Computed values

4H-zinc sulphide, -3% (0001) biaxial strain | revPBE+D3(BJ) (remark: doubtful) | mean in-plane stress (negative in compression) -4.969 GPa
InGaSb2 (space group P3m1) | DFT-LDA | V/N 30.8 Å3/atom
HfNbTi2O8 (space group Pm, monoclinic), +2.4% [100]/[010] shear strain | RPBE | magnetic moment per atom 0.06 μB per atom
RuSi2 (space group Fm-3m, cubic), constrained to the NiSi2 lattice | rSCAN | density of states N(E) averaged over approximately EF ± 0.2 eV 0.592 states/eV per atom | avg. Fermi velocity vF 6.572 10⁵ m/s
ordered Cd0.5Hg0.5Se0.5Te0.5 (space group R3m, rhombohedral), P = 3 GPa | DFT (PBE) (remark: without LO-TO splitting) | highest Γ-point phonon frequency 166 cm⁻¹
cadmium titanate (space group R3c, rhombohedral) | DFT (PBEsol) | V/N 11.2 Å3/atom; vs measured: CdTiO3 (Pna21): volume 11.03 Å³/atom (diffraction)
TbSeVO6 (space group P-31c, trigonal) | PBE+U | formation energy from the elements -2.36 eV/atom
In2AlP2As (space group P3m1, trigonal), constrained to the In2GaP2As lattice | DFT (PBEsol) | Hill shear modulus 33.22 GPa | Young's modulus E in the Hill approximation 85.73 GPa | c11 118.8 GPa | c12 45.62 GPa | c13 38.52 GPa
ScAlBN3 (space group P3m1, trigonal) | PET-OMat-S (machine-learned potential) | formation energy from the elements -0.98 eV/atom
SrYbMg4Sb4 (space group P2/m, monoclinic) | DFT (PBEsol) | average electron effective mass 0.26 m₀
CsH2SbO4 (space group P21, monoclinic) | DFT (PBE) | lowest q = 0 optical phonon frequency ν_opt (minus sign if imaginary) 33.04 cm⁻¹ | average ε∞ 2.649 | directionally averaged long-wavelength refractive index 1.628
PbGeC2 (space group P-4m2, tetragonal), constrained to the PbSiC2 lattice | DFT (PBEsol) | mean NN distance 2.026 Å | average distance from the Ge site to its 4 nearest neighbors 1.973 Å